Computed values

| formula | space group | case | theory | remark | result | measured |
|---|---|---|---|---|---|---|
| ZrPd5In | P4/mmm, no. 123 | - | DFT-HSE06 | - | elastic stiffness coefficient c33 179.5 GPa; elastic stiffness coefficient c44 79.10 GPa; isotropic Poisson ratio (VRH) 0.318; longitudinal sound speed in the polycrystalline material 4.668 km/s; isotropic aggregate V_S 2.410 km/s; elastic Debye temperature θ_D 310.5 K | - |
| Pb4Hg3S6Se | R3m, no. 160 | - | WC | - | hole effective mass (harmonic mean over directions) 0.874 m₀ | - |
| Fe3Sn | P63/mmc, no. 194 | +0.5% isotropic strain within the (10-10) plane | DFT-PBEsol | - | electronic density of states near the Fermi level (within about 0.2 eV) 0.654 states/eV per atom; spin polarization near the Fermi level -7.58 %; largest local spin magnetic moment μ_spin 2.253 μB; strain energy E_s 0.537 meV per atom; average in-plane stress (σ_xx + σ_yy)/2 (tensile > 0) 1.324 GPa | unstrained Fe3Sn (P63/mmc): ordered moment = 2.2 μB (for Fe, saturation magnetisation) |
| calcium sulfide (CaS) | P63/mmc, no. 194 | - | TASK | - | calculated E_g^dir 4.756 eV | CaS (phase not stated): smallest direct gap = 5.34 eV (2 K, at X) |
| CoSb2-type iridium pernitride | - | -1% axial strain in the [010] direction | PET-OMat-S (machine-learned potential) | - | strain energy E_s 2.568 meV per atom; longitudinal stress in uniaxial tension (+) or compression (−) -8.722 GPa | - |
| Sr2Ca2AsBiO | I4mm, no. 107 | +1.5% isotropic strain within the (110) plane | DFT-HSE06 | - | photon energy at which the absorption coefficient reaches 10 μm⁻¹ 2.576 eV; reflectance R at λ = 589 nm 27.30 %; refractive index at a wavelength of 589 nm 3.173; refractive index at a wavelength of 193 nm 1.343; extinction coefficient k at 193 nm 1.866 | - |
| PbHfS3 | Pm-3m, no. 221 | - | MS2 | - | effective mass of electrons 0.25 m₀ | - |
| STO (SrTiO3) | Imma, no. 74 | - | evGW@r²SCAN | - | photon energy at which the absorption coefficient reaches 10 μm⁻¹ 4.638 eV; reflectance R at λ = 589 nm 14.22 %; refractive index at a wavelength of 589 nm 2.211; extinction coefficient k at 589 nm 0.000; refractive index at a wavelength of 193 nm 2.733; extinction coefficient k at 193 nm 1.498 | SrTiO3 (Pm-3m): refractive index = 2.409 (single crystal, at 589 nm) |
| Hg5ZnS2Te4 | P3m1, no. 156 | +1% axial strain in the [1-100] direction | PET-OMat-S (machine-learned potential) | - | strain energy E_s 0.445 meV per atom; longitudinal stress in uniaxial tension (+) or compression (−) 0.417 GPa | - |
| HfNbCSi | P-3m1, no. 164 | - | PET-OMAD-S (machine-learned potential) | - | lowest zone-center optical phonon frequency (negative if imaginary) 82.28 1/cm | - |
| gamma-tellurium dioxide | - | +1% axial strain in the [001] direction | PET-MAD-S 1.6 (machine-learned potential) | - | volume 15.8 A^3/atom | unstrained TeO2 (P212121): volume = 15.23 Å³/atom (diffraction) |
| Si2H8N2 | P21/c, no. 14 | at p = 2 GPa | DFT-r2SCAN | doubtful | hole effective mass (harmonic mean over directions) 2.381 m₀ | - |